LDA predicts that a nanosheet of CoCl3 [C2/m, No. 12] (2 layers) (remark: doubtful) has a hole mass (harmonic mean over directions) of 2.536 m_e.
SevenNet-l3i5 (machine-learned potential) predicts that an In substitutional on Mo (In_Mo) in MoN [P3m1, No. 156] (1 in 18) has a substitution energy of 1.8 eV.
HSE06 gives Sc5Pd4Au [P4/mmm, No. 123] a computed band gap of 0.0 eV.
N12-SX gives a nanosheet of Mo2S3Te [P2/m, No. 10] (1 layer) (remark: doubtful) an electron affinity of 4.3 eV.
HSE06 gives Cu3O2F2 [P21/c, No. 14] a lattice constant a of 5.587 Å, a lattice constant b of 6.125 Å, a lattice constant c of 5.301 Å, a density of 5.307 g/cm³, a mean distance to the nearest neighbour of 1.920 Å and a β of the conventional cell of 116.0 °.
HSE06 gives the (100) BaSr4Ca8 surface [C2/m, No. 12] (6.3 Å film) a work function of 2.7 eV.
WC gives a neutral Ge-on-Pt antisite defect (Ge_Pt) (next to 12 Pt) in Pt7Ge [Fm-3m, No. 225] (32-atom cell) a density of states within about 0.4 eV of the Fermi level of 0.878 states/eV per atom.
PET-OMAD-S (machine-learned potential) gives a neutral In-on-Y antisite defect (In_Y) (site 2 of 2) in YIn3 [C2/m, No. 12] (36-atom cell, In-rich) a defect formation energy of 0.5 eV.
v2-sregTM predicts that CeIrGe3 [I4mm] has a net moment of 0.2 μB per atom.
PBEsol predicts that a neutral Cs vacancy (V_Cs) (site 1 of 2) in Cs2SeS2 [Cmc21, No. 36] (40-atom cell) has a net spin moment of the cell of 0.997 μB and a largest spin moment on one atom of 0.089 μB.
r2SCAN gives the (100) MoFe4 surface [I4/m, No. 87] (9.6 Å film) (remark: doubtful) a net moment of 1.9 μB per atom.
EAM (force field) gives Fe3Co2Pt4 [C2/m] a volume of 13 Å³ per atom.
HISS predicts that a sheet of ZnMoO4 [C2/c] (2 layers) has a computed band gap of 4.9 eV. Measurements on ZnMoO4 (P2/c) find an optical gap of 3.17 eV (at an unstated temperature, by optical absorption, on a powder of microcrystals).
RS-DDH predicts that LuCuO2 [R-3m, No. 166] has a computed widest gap near the Fermi level of 4.332 eV and a computed gap between filled and empty levels of 4.332 eV.
PBEsol predicts that BaSr3Cu4O8 [Cm, No. 8] has an energy of mixing from SrCuO2 and BaCuO2 in the Cmcm structure of 10.75 meV/atom.
r2SCAN gives the (0001) SrCaSn6 surface [R-3m, No. 166] (10.9 Å film) a mean distance to the nearest neighbour of 3.144 Å, a distance between the film's outermost nuclei of 8.693 Å and a shortest distance between two atoms of 3.027 Å.
HSEsol gives SrAg2InGa [Imm2, No. 44] a density of states within about 0.4 eV of the Fermi level of 0.379 states/eV per atom.
r2SCAN+D3(BJ)-ATM predicts that Na2CdSnCl6 [R3, No. 146] has a computed widest gap near the Fermi level of 3.130 eV and a computed gap between filled and empty levels of 3.130 eV.
r2SCAN+SOC gives the (100) surface of NbPt2Pd6 [C2/m] (11.1 Å film) a density of states within about 0.2 eV of the Fermi level of 0.879 states/eV per atom.
PBEsol+D3(BJ) predicts that GeS [Cmcm] has a density of states within about 0.4 eV of the Fermi level of 0.074 states/eV per atom.
PBEsol gives an In substitutional on Ga (In_Ga) in CaZn3Ga [I4mm, No. 107] (1 in 5) a density of states within about 0.4 eV of the Fermi level of 0.403 states/eV per atom.
SG4 gives LiH3SO [C2/m] (remark: doubtful: it includes the strain energy of another functional's geometry) an energy of mixing from LiH3O2 and LiH3S2 in the C2/m structure of 74.50 meV/atom.
PET-MAD-S 1.6 (machine-learned potential) gives YAu3Ga2 [C2/m, No. 12] an energy of formation of -0.6 eV per atom.
PBEsol gives the (10-10) PdAuSb2 surface [P-3m1, No. 164] (14.7 Å film) a computed band gap of 0.0 eV.
HSE06 gives the (10-10) Fe3Al2Ge surface [P63/mmc, No. 194] (4.2 Å film) a net moment of 1.3 μB per atom.
r2SCAN predicts that a neutral S vacancy (V_S) (next to 3 Zn) in Ba2CdZnO2S2 [P3m1, No. 156] (32-atom cell) has a computed widest gap near the Fermi level of 1.802 eV and a computed gap between filled and empty levels of 1.802 eV.
HSE12 gives a (311) slab of damiaoite (PtIn2) (7.7 Å film) (remark: doubtful: it includes the strain energy of another functional's geometry) a surface energy of 1.2 J/m².
r2SCAN predicts that a neutral Mg vacancy (V_Mg) (site 3 of 3) in Mg3ZnO4 [C2/m, No. 12] (32-atom cell) has a computed gap between filled and empty levels of 0.000 eV.
r2SCAN+rVV10 predicts that Ag9Cu9Al16In2 [Cm, No. 8] (close pair) has a density of states within about 0.4 eV of the Fermi level of 0.283 states/eV per atom.
BEEF-vdW predicts that a neutral Ga-on-Sc antisite defect (Ga_Sc) in ScGaN2 [R-3m, No. 166] (28-atom cell, from the pure elements) has a defect formation energy of 3.8 eV.
PBEsol predicts that an In substitutional on Sn (In_Sn) in AuCu4Sn [F-43m, No. 216] (1 in 4) (remark: doubtful) has a substitution energy of -0.1 eV.
r2SCAN gives a neutral Hf vacancy (12-fold site) in Hf6FeNi [C2/m] (32-atom cell) a density of states within about 0.4 eV of the Fermi level of 0.945 states/eV per atom.